When ZrSiC2 in No. 160 (on the lattice of NbSiC2) is calculated with DFT-PBEsol, the computed minimum direct band gap is 0.925 eV.
When AlP in No. 166 (on the lattice of GaP) is calculated with DFT-PBEsol, the computed minimum direct band gap is 0.601 eV. In the lab, unstrained AlP (zincblende, F-43m) shows a smallest direct gap of 3.58 eV (300 K).
When In4AlP3Sb2 in Cm is calculated with HSEsol, the computed minimum direct band gap is 0.520 eV.
When rutile-type MgF2 is calculated with DFT-PBE, the computed minimum direct band gap is 6.816 eV. As measured, it has a band gap of 12.2 eV.
We ran PBE0@PBE on ordered Ga0.75Al0.25P0.75As0.25 in No. 38 and found that its computed minimum direct band gap is 2.734 eV.
We ran PBE0@PBE on Mg4TeO7 in No. 216 and found that its computed minimum direct band gap is 3.158 eV.
We ran TPSS on Al2AsSb in R3m (+2% biaxial strain in the (11-20) plane, other dimensions held) and found that its computed minimum direct band gap is 0.409 eV.
We ran hybrid DFT (HSE06) on Al2CS in No. 156 (-2.4% biaxial strain in the (11-20) plane, other dimensions held) and found that its computed minimum direct band gap is 3.370 eV.
When antifluorite Na2O (+1.6% biaxial strain in the (110) plane) is calculated with DFT-PBE, the computed minimum direct band gap is 1.908 eV.
When Ge2SbVO6 in No. 38 is calculated with hybrid DFT (HSE06), the computed minimum direct band gap is 2.603 eV.
We ran PBE+D3 on ordered InAl0.5Ga0.5O3 in No. 146 (+1.6% biaxial strain in the (0001) plane) and found that its computed minimum direct band gap is 2.153 eV.
When B3AlN2P2 in No. 156 is calculated with RPBE, the computed minimum direct band gap is 1.121 eV.
When Y2Al5BN8 in No. 156 (at 9 GPa) is calculated with HSE06@PBE, the computed minimum direct band gap is 3.593 eV.
When Sn2AlTaO6 in P4/mmm is calculated with HSE06@PBE, the computed minimum direct band gap is 2.359 eV.
When SnSe2 in No. 122 is calculated with DFT-PBE, the computed minimum direct band gap is 1.297 eV. Experimentally, SnSe2 (CdI2 type (C6), P-3m1) has a smallest direct gap of 1.62 eV (direct transition, optical absorption).
We ran HSE06@PBE on Li5TaO5 in No. 12 and found that its computed minimum direct band gap is 5.783 eV.
We ran DFT-PBE on Zn2SeS in P3m1 (+2% uniaxial strain along [11-20], other dimensions held) and found that its computed minimum direct band gap is 1.465 eV.
When HfSnGe2O8 in I-4 is calculated with HSE06@PBE, the computed minimum direct band gap is 3.778 eV.
We ran HSE06@PBE on α-MgCl2 in R-3m (-1.2% biaxial strain in the (0001) plane) and found that its computed minimum direct band gap is 7.142 eV. As measured, unstrained MgCl2 (R-3m) has a band gap of 7.5 eV (estimated from Cl K X-ray emission and absorption spectra).
When Sr3ZrTi2O9 in No. 123 is calculated with PBEsol+U, the computed minimum direct band gap is 2.438 eV.
When GeSi15 in P3m1 (+2.4% shear strain between [0001] and [11-20]) is calculated with HSE06@PBE, the computed minimum direct band gap is 1.541 eV.
When WO3 in No. 221 (-3% uniaxial strain along [001]) is calculated with HSE06@PBE, the computed minimum direct band gap is 3.186 eV. Experimentally, unstrained WO3 (P21/c) has a smallest direct gap of 3.5 eV (direct optical gap, photoelectrochemical).
We ran optB86b-vdW on GeSi2N4 in No. 74 and found that its computed minimum direct band gap is 1.861 eV.
When high-temperature clinoenstatite (MgSiO3) in No. 15 is calculated with HSE06@PBE, the computed minimum direct band gap is 6.517 eV. Experimentally, MgSiO3 (enstatite, Pbca) has a band gap of 8.8 eV (300 K, normal-incidence specular reflectance).